First-principles data

| formula | space group | system | functional | remark | electron work function [eV] | measured |
|---|---|---|---|---|---|---|
| orthorhombic AuCu2Sn | Ama2 | (100) slab, thickness t = 4.4 Å | PW91 | - | 4.51 | - |
| fluorite-type platinum dialuminide | - | (111) slab, thickness t = 10.2 Å | PBEsol+SOC | - | 4.28 | - |
| Fe2AsI | P4mm | sheet, 1 layer | HSEsol | doubtful: this k-mesh is coarse for a metal | 5.36 | - |
| trigonal AlCTaTi | P-3m1 | (10-10) slab, thickness t = 13.3 Å | DFT (PBE) | - | 3.92 | - |
| NaCl-type lutetium monosulfide | - | (001) slab, thickness t = 13.3 Å | r2SCAN+D3(BJ)+SOC | - | 2.33 | - |
| orthorhombic ordered NiGe0.5Si0.5 | Pmm2 | (110) slab, thickness t = 4.6 Å | DFT (PBE) | - | 4.75 | - |
| 2H-tantalum(IV) sulfide | - | freestanding sheet, 3-layer slab | MS2 | - | 6.11 | TaS2 (P63/mmc): work function 5.6 eV |
| CaSr3 | Pm-3m | (111) surface, 10.2 Å film | DFT (PBE) | - | 2.63 | - |
| MnBr2 (manganese bromide) | - | Li_Mn in a sheet, doped with 8.33% lithium | DFT (PBE) | - | 6.09 | - |
| trigonal C4MoSi3 | P3m1 | (11-20) slab, thickness t = 7.8 Å | DFT (PBE) | - | 4.79 | - |
| orthorhombic Ge2NiPt | Pmn21 | (100) slab, thickness t = 3.6 Å | DFT (PBEsol) | - | 4.96 | - |
| NiBr2 (nickel(II) bromide) | - | Te_Br in a sheet, sublattice concentration 1/24 | DFT (PBEsol) | doubtful | 5.20 | - |